Q: What does r2SCAN+rVV10 give for Cs2PdAs2 (space group Cmcm)?
A: The mean atomic volume is 32 A^3/atom.

Q: What does r2SCAN give for AcKO2 (space group R-3m)?
A: The mean atomic volume is 20 A^3/atom.

Task: estimate the HSE06 result for MgHgO2 (space group P63/mmc).
Answer: mean atomic volume 13 A^3/atom

Q: What does r2SCAN give for LaMgNSe (space group P3m1)?
A: The mean atomic volume is 22 A^3/atom.

Task: estimate the PBEsol result for MgNiSb (space group Pnma).
Answer: mean atomic volume 18 A^3/atom

Q: What does r2SCAN give for Chevrel phase LuMo6S8?
A: The mean atomic volume is 18 A^3/atom.

Task: estimate the r2SCAN result for LaAgNb4O12 (space group P2/c).
Answer: mean atomic volume 13 A^3/atom

Q: What does r2SCAN give for Ca2LaPd2 (space group R-3)?
A: The mean atomic volume is 27 A^3/atom.

Q: What does r2SCAN give for D022 Al3Nb?
A: The mean atomic volume is 16 A^3/atom.

Task: estimate the r2SCAN+rVV10 result for K6MnSe4 (space group P63mc).
Answer: mean atomic volume 32 A^3/atom
In the lab, it shows a volume of 32.69 Å³/atom (diffraction).

Q: What does r2SCAN give for AuGaHf (space group P-6m2)?
A: The mean atomic volume is 18 A^3/atom.

Q: What does r2SCAN+rVV10 give for BaS5Sn2 (space group Pccn)?
A: The mean atomic volume is 25 A^3/atom.
Measurements on it find a volume of 25.21 Å³/atom (293 K, diffraction).

Task: estimate the r2SCAN result for FeSeZr (space group F-43m).
Answer: mean atomic volume 16 A^3/atom

Q: What does r2SCAN give for ScZrAlB2 (space group P3m1)?
A: The mean atomic volume is 14 A^3/atom.

Q: What does r2SCAN give for AsPt3Sr (space group P4mm)?
A: The mean atomic volume is 19 A^3/atom.

Task: estimate the PBE result for Ni2GaAl2 (space group P-3m1).
Answer: mean atomic volume 14 A^3/atom

Task: estimate the r2SCAN result for AgAlS2 (space group R-3m).
Answer: mean atomic volume 20 A^3/atom
Experimentally, AgAlS2 (P3m1) has a volume of 18.14 Å³/atom (diffraction).

Task: estimate the r2SCAN result for BH (space group Fmmm).
Answer: mean atomic volume 7 A^3/atom

Q: What does r2SCAN give for gamma-Si3N4 (space group Fd-3m)?
A: The mean atomic volume is 8 A^3/atom.
In the lab, Si3N4 (P63/m) shows a volume of 10.40 Å³/atom (295 K, diffraction).

Task: estimate the r2SCAN+rVV10 result for GaNbNi (space group F-43m).
Answer: mean atomic volume 15 A^3/atom

Task: estimate the r2SCAN result for K3O14V5 (space group P31m).
Answer: mean atomic volume 15 A^3/atom
When K3O14V5 (P31m) is measured, the volume is 14.72 Å³/atom (100 K, diffraction).

Q: What does r2SCAN+rVV10 give for As8Ge7KP3 (space group Pmc21)?
A: The mean atomic volume is 28 A^3/atom.

Task: estimate the r2SCAN+D4 result for rhombohedral Sb2Se3 (space group R-3m).
Answer: mean atomic volume 27 A^3/atom
Measurements on Sb2Se3 (Pnma) find a volume of 27.09 Å³/atom (diffraction).

Task: estimate the r2SCAN result for HLiPd (space group Pmm2).
Answer: mean atomic volume 10 A^3/atom